Computed values

compound	space group	case	expt.	theory	remark	volume [Å³/atom]
tetragonal Al2YLaO6	No. 121	biaxial ε∥ = -0.5%, (001) plane	-	DFT-PBEsol	-	10.4
rock-salt lanthanum nitride	No. 225	-	volume 18.30 Å³/atom (diffraction)	SevenNet-l3i5 (machine-learned potential)	-	18.7
NiCo5Pd2	P3m1	+1.5% biaxial strain in the (0001) plane	-	MACE-MPA-0 (machine-learned potential)	-	12.5
tetragonal barium tritelluride (BaTe3)	No. 113	[100] axis strained uniaxially by +2.4%	-	PET-OMat-S (machine-learned potential)	-	36.0
hexagonal Al3GdBC2	No. 186	-	-	PBE+U	-	13.5
Zr2VRu3Si3	Amm2	+2.4% biaxial strain in the (001) plane	-	DFT-PBE	-	15.7
rhombohedral CSi7	No. 160	-	-	DFT-PBE	-	17.9
hexagonal SiGe	No. 186	biaxial ε∥ = -3%, (0001) plane	-	DFT (LDA)	-	19.6
rhombohedral NbNa2SbO6	No. 148	0% unlike-species pairs, R-3 ordering	-	DFT-PBE	-	13.4
rhombohedral B2Te3	No. 167	-	-	vdW-DF	-	31.3
trigonal ZnMgO2	No. 156	biaxial ε∥ = +2%, (0001) plane	-	revPBE	-	12.8
Al3Te2S	I4/mmm	at 3 GPa	-	DFT-PBEsol	-	21.1
rhombohedral ZnCoAsBr	No. 160	-	-	DFT-PBEsol	-	19.6
orthorhombic RhRu5	No. 25	biaxial ε∥ = +1%, (001) plane	-	DFT-PBE	-	14.0
tetragonal Ni2YLaO6	No. 123	-	-	DFT-PBE	-	10.9
orthorhombic SnTi3	-	[010] axis strained uniaxially by +1%	-	PET-OMat-S (machine-learned potential)	-	18.1
orthorhombic Al2NiPt	No. 31	-	-	DFT-PBE	-	14.1
hexagonal iron arsenide (FeAs)	No. 194	-	FeAs (Pnma): volume 13.81 Å³/atom (diffraction)	DFT-PBE	not the ground state	14.1
LiPdGa2	Fm-3m	-	volume 13.87 Å³/atom (diffraction)	DFT-PBE	-	14.8
Al2AsSb	P4/mmm	at 1 GPa	-	DFT (LDA)	-	20.1
B1 niobium carbide	-	-	volume 11.16 Å³/atom (diffraction)	DFT (LDA)	-	10.9
orthorhombic GaV9GeSi	No. 25	-	-	DFT-PBE	-	13.4
rhombohedral VTaC2	No. 166	-	-	DFT-PBE	-	10.2
monoclinic AgAuPd2	No. 12	-	-	PET-OMat-S (machine-learned potential)	-	16.5
Au2Cu2InSn	I4mm	-	-	DFT (r2SCAN)	-	17.9
MnFeNi6	P4/mmm	-0.75% biaxial strain in the (110) plane	-	DFT-PBEsol	-	10.6
cubic TiSnSr2O6	No. 225	under 10 GPa pressure	-	DFT-PBE	-	12.3
tetragonal lead titanate	No. 99	-	volume 12.63 Å³/atom (diffraction)	DFT (r2SCAN)	-	12.9
SiO2	P6222	-	volume 13.23 Å³/atom (diffraction)	PET-OMAD-S (machine-learned potential)	-	13.9
rutile copper(II) fluoride	No. 136	biaxial ε∥ = -2.4%, (001) plane	unstrained CuF2 (P21/c): volume 11.57 Å³/atom (diffraction)	MACE-MPA-0 (machine-learned potential)	-	11.5
marcasite-type osmium diphosphide	-	[010] axis strained uniaxially by +0.8%	unstrained OsP2 (Pnnm): volume 14.45 Å³/atom (120 K, diffraction)	CHGNet 0.3.0+D3(BJ) (machine-learned potential)	-	14.4
orthorhombic MoW2Nb	No. 47	-	-	DFT-PBE	-	16.5